Computed values

Crystal	Symmetry	System	Theory	Computed bandgap energy [eV]	expt.
rhombohedral In<sub>3</sub>AlPAs<sub>3</sub>	R3m, no. 160	-	DFT-HSE06	1.05	-
triclinic Nb<sub>5</sub>V<sub>3</sub>Au<sub>4</sub>	P1, no. 1	-	DFT-HSE06	0.00	-
tetragonal AgCuSb<sub>2</sub>S<sub>4</sub>	I-42m, no. 121	-	mTASK	0.00	-
rhombohedral Cd<sub>2</sub>Hg<sub>2</sub>ZnS<sub>5</sub>	R3m, no. 160	-1.5% (0001) biaxial strain	DFT-HSE06	1.15	-
tetragonal Hf<sub>2</sub>SnSiO<sub>8</sub>	I-4m2, no. 119	-	HSEsol	5.23	-
rhombohedral Li<sub>2</sub>CdSnBr<sub>6</sub>	R3, no. 146	-1.5% (10-10) biaxial strain	M06-SX	3.67	-
rhombohedral Al<sub>7</sub>P<sub>5</sub>As<sub>2</sub>	R3m, no. 160	-	DFT-PBEsol	1.10	-
α-B	R-3m, no. 166	-	DFT-HSE06	2.16	B (phase not stated): band gap 1.55 eV (298 K)
trigonal Zn<sub>2</sub>Hg<sub>4</sub>Se<sub>5</sub>Te	P3m1, no. 156	+1% (10-10) biaxial strain	DFT-r2SCAN	0.00	-
rhombohedral ZnCN<sub>2</sub>	R-3m, no. 166	-	DFT-HSE06	3.37	ZnCN2 (I-42d): band gap 4.32 eV (indirect gap)
tetragonal Nb<sub>2</sub>Ge<sub>3</sub>	I4/mmm, no. 139	-	DFT-PBEsol	0.00	-
trigonal AlSiS<sub>3</sub>	P-31m, no. 162	-	HISS	3.16	-